First-principles data

According to SevenNet-0 (machine-learned potential), hexagonal diamond Si (+3.6% (0001) biaxial strain, out-of-plane dimension fixed) has an energy relative to the unstrained structure of 32.67 meV per atom and a mean in-plane stress σ∥ (positive = tensile) of 6.439 GPa.
At the PBE+D3(BJ) level, BiSb7Te12 [R3m] (+1% biaxial strain in the (0001) plane) shows a calculated bandgap of 0.00 eV.
At the r2SCAN+rVV10 level, TaN [No. 194] ((0001)-plane biaxial strain: -1.5%) shows an electronic DOS in a window of about ±0.2 eV centered on the Fermi energy of 0.208 states/eV per atom, a mean carrier speed at the Fermi energy of 5.479 10⁵ m/s, an energy relative to the unstrained structure of 12.64 meV per atom and a mean in-plane stress σ∥ (positive = tensile) of -12.75 GPa.
At the PET-OMat-S (machine-learned potential) level, Nb₃Si₃C₅ [No. 8] shows a wavenumber of the lowest-lying optical phonon at the Brillouin zone centre (negative if imaginary) of 142.6 cm-1.
At the DFT-PBE level, CrTi₆C₄Al [No. 187] ((0001)-plane biaxial strain: +1%) shows an atomic volume of 12.7 Å³ per atom.
At the PBE+D3(BJ) level, Al₂AsBr [No. 8] shows a crystal density of 3.197 g cm⁻³, a mean distance to the closest neighbouring atom of 2.437 Å, an a of 16.72 Å, a lattice parameter b of 3.935 Å, a cell parameter along the c axis of 10.61 Å and an angle between the a and c axes of the conventional cell of 111.3 °.
At the PET-OMat-S (machine-learned potential) level, NbVO₄ [No. 65] ((100)-plane biaxial strain: -1%) shows an atomic volume of 11.4 Å³ per atom.
According to DFT (LDA), BiSbSe₂Te [No. 160] has a formation energy from the elements of -0.25 eV per atom.
At the DFT-PBE level, CoFe₇ [No. 65] shows an a of 2.840 Å, a lattice parameter b of 4.027 Å, a cell parameter along the c axis of 16.09 Å, a crystal density of 8.122 g cm⁻³, a mean distance to the closest neighbouring atom of 2.456 Å and a distance from cobalt to the closest atom in its first coordination shell of 2.453 Å.
According to DFT-r2SCAN, Nb₂TaHf₃C₆ [No. 164] ((11-20)-plane biaxial strain: +2.4%) has an electronic DOS in a window of about ±0.4 eV centered on the Fermi energy of 0.288 states/eV per atom.
At the MACE-MPA-0 (machine-learned potential) level, Ga₅InN₆ [No. 8] (+2% [100] uniaxial strain) shows an atomic volume of 12.4 Å³ per atom.
According to DFT-PBEsol, orthorhombic BaBr₂ has a calculated bandgap of 4.41 eV.
According to DFT-PBE, NiPtGeSi [No. 31] (+2% [010] uniaxial strain) has a distance from Ni to its farthest first-shell neighbor of 3.140 Å and a mean strain normal to the load axis of -0.791 %.
According to PBE0, SnSi₂Ge₃ [No. 119] has a calculated minimum vertical band gap of 1.399 eV.
At the DFT-HSE06 level, ZnTe shows a calculated minimum vertical band gap of 2.005 eV. Experiment gives it a band gap of 2.25 eV (zinc blende).
At the PET-OMat-S (machine-learned potential) level, FeMnSc₂O₆ [No. 146] (remark: not the ground state) shows a wavenumber of the lowest-lying optical phonon at the Brillouin zone centre (negative if imaginary) of -520.8 cm-1.
At the DFT-PBE level, GeSiCSn [No. 8] ((001)-plane biaxial strain: +1.5%) shows an a of 13.72 Å, a lattice parameter b of 3.860 Å, a cell parameter along the c axis of 6.494 Å, a crystal density of 5.019 g cm⁻³, a mean distance to the closest neighbouring atom of 2.135 Å and a distance from silicon to the closest atom in its first coordination shell of 1.920 Å.
According to DFT-PBE, GeSi₂N₄ [No. 6] (+3% (001) biaxial strain, out-of-plane dimension fixed) has an electron band mass of 0.36 m₀.
According to DFT-PBE, ordered EuSe₀.₅Te₀.₅ [No. 166] ((0001)-plane biaxial strain: +0.8%) (remark: doubtful) has an electronic DOS in a window of about ±0.2 eV centered on the Fermi energy of 0.622 states/eV per atom and a degree of spin polarisation around EF of 86.44 %.
At the DFT-PBE level, a 2D slab of NbCrS₄ shows a total magnetic moment per atom of 0.17 μB/atom.
According to DFT-r2SCAN, SnS [No. 62] (remark: doubtful: it relaxed to a cell whose proportions differ from the given one's by over 8%) has an atomic volume of 25.4 Å³ per atom. Measurements on it find a volume of 24.54 Å³/atom (diffraction).
According to HSE06@PBE, Al₅In₂PAs₆ [No. 8] has a calculated minimum vertical band gap of 1.933 eV.
According to SevenNet-l3i5+D3(BJ) (machine-learned potential), orthorhombic Ti₂La₂O₇ [No. 36] ((010)-plane biaxial strain: -1.5%) (remark: without LO-TO splitting) has a top zone-centre optical mode of 796 cm-1.
At the DFT-PBE level, BiAgK₂ [No. 63] (-1.5% [100] uniaxial strain) shows an atomic volume of 36.6 Å³ per atom. In experiments on unstrained BiAgK2 (C2221), the volume is 35.01 Å³/atom (diffraction).
According to PBE+D3(BJ), ordered GaSe₀.₅S₀.₅ [No. 8] has an atomic volume of 23.2 Å³ per atom.
According to PET-OMat-S (machine-learned potential), WCo3Si8 [Cmmm] has a wavenumber of the lowest-lying optical phonon at the Brillouin zone centre (negative if imaginary) of -158.4 cm-1.
According to PET-MAD-S 1.6 (machine-learned potential), Ti2CN [P-3m1] (on the lattice of Zr2CN) has a wavenumber of the lowest-lying optical phonon at the Brillouin zone centre (negative if imaginary) of -210.0 cm-1.
At the r2SCAN+rVV10 level, Sn₂SiGeO₈ [No. 47] (+1% (001) biaxial strain, out-of-plane dimension fixed) shows a calculated bandgap of 1.51 eV.
At the DFT-PBE level, Pb₃S₂Te [No. 164] shows a formation energy from the elements of -0.49 eV per atom.
According to DFT-PBEsol, L10 GaMn [No. 123] has a total magnetic moment per atom of 1.20 μB/atom.
According to rev-vdW-DF2, FeCl₂ [No. 12] ((001)-plane biaxial strain: +1.5%) (remark: not the ground state) has a maximum spin magnetic moment on a single atom of 3.453 Bohr magnetons, an energy relative to the unstrained structure of 2.167 meV per atom and a mean in-plane stress σ∥ (positive = tensile) of 1.231 GPa. Experiment gives unstrained FeCl2 (hexagonal, R-3m) an ordered moment of 4.4 μB (for Fe, neutron diffraction).
At the HSE06@PBE level, TaAlPb₂O₆ [No. 123] ((001)-plane biaxial strain: +0.5%) shows a calculated minimum vertical band gap of 2.962 eV.